Calculated properties

Measurements on unstrained Nb3Sb (Pm-3n) find a resistivity of 72 μΩ cm (single crystal, 300 K, four-probe ac). According to r2SCAN, A15 Nb₃Sb (under biaxial strain of +2.4% in the (110) plane, other dimensions fixed) has a resistivity ρ at 300 K of 88.4 μΩ·cm. At the r2SCAN level, MgNbRuNi (F-43m) shows a resistivity ρ at 300 K of 30.6 μΩ·cm. At the r2SCAN level, cubic AuNiSb (F4̄3m) shows a resistivity ρ at 300 K of 12.0 μΩ·cm. In the lab, unstrained RuB2 (orthorhombic layered, puckered boron honeycomb, Pmmn) shows a resistivity of 22.5 μΩ cm (315 K, electrical transport). At the PBEsol level, RuB2 (Pmmn) (+1% biaxial strain in the (010) plane) shows a resistivity ρ at 300 K of 31.1 μΩ·cm. At the PBEsol level, orthorhombic Ta₃Ir₂NiZnAl₂ (Amm2) (remark: doubtful) shows a resistivity ρ at 300 K of 106.1 μΩ·cm. According to r2SCAN, trigonal Ta₄Nb₅ (P3̄m1) (at the lattice parameters of Ta₄W₅) has a resistivity ρ at 300 K of 17.7 μΩ·cm. At the PBEsol level, orthorhombic CaNiCu (Imma) shows a resistivity ρ at 300 K of 13.5 μΩ·cm. According to PBEsol, hexagonal Zr₃PtPd₂Al₃ (P6̄2m) has a resistivity ρ at 300 K of 98.4 μΩ·cm. Experimentally, unstrained Ag (fcc, Fm-3m) has a resistivity of 1.6 μΩ cm (293 K). According to PBEsol, elemental silver (+1.5% isotropic strain within the (110) plane) has a resistivity ρ at 300 K of 1.8 μΩ·cm. At the r2SCAN level, cubic Zr₆CuGa (Pm3̄) shows a resistivity ρ at 300 K of 64.9 μΩ·cm. According to PBEsol, tetragonal CaAg₂Ge₂ (I4/mmm) (at the lattice parameters of CaNi₂Ge₂) has a resistivity ρ at 300 K of 6.9 μΩ·cm. According to PBEsol, tetragonal ZrTi₂Ru (P4mm) has a resistivity ρ at 300 K of 57.4 μΩ·cm. At the r2SCAN level, hexagonal YMg₃ (P6₃/mmc) (at the lattice parameters of YAl₃) shows a resistivity ρ at 300 K of 34.0 μΩ·cm. At the PBEsol level, hexagonal VIr₃ (P6₃/mmc) shows a resistivity ρ at 300 K of 11.5 μΩ·cm. According to r2SCAN, monoclinic ordered Mo₀.₅W₁.₅Ta (P2/m) has a resistivity ρ at 300 K of 5.2 μΩ·cm. According to PBEsol, tetragonal Li₂In (I4/mmm) has a resistivity ρ at 300 K of 12.3 μΩ·cm. According to r2SCAN, trigonal TaHfMo₄ (P3̄m1) has a resistivity ρ at 300 K of 10.3 μΩ·cm. At the r2SCAN level, cubic MgPtTe (F4̄3m) shows a resistivity ρ at 300 K of 44.4 μΩ·cm. According to r2SCAN, orthorhombic NbV₂MoB₄ (Amm2) has a resistivity ρ at 300 K of 13.0 μΩ·cm. At the r2SCAN level, orthorhombic TaCuGaAl (Pmmm) shows a resistivity ρ at 300 K of 7.8 μΩ·cm. At the r2SCAN level, Zr3CN (R-3) shows a resistivity ρ at 300 K of 124.3 μΩ·cm. According to r2SCAN, tetragonal La₂CuZnAl₆ (P4mm) has a resistivity ρ at 300 K of 18.8 μΩ·cm. At the r2SCAN level, orthorhombic Ti₃HfC₂N₂ (Cmmm) (at the lattice parameters of Ti₃NbC₂N₂) shows a resistivity ρ at 300 K of 17.5 μΩ·cm. At the PBEsol level, Nb3AlC2 (P63/mmc) shows a resistivity ρ at 300 K of 44.0 μΩ·cm.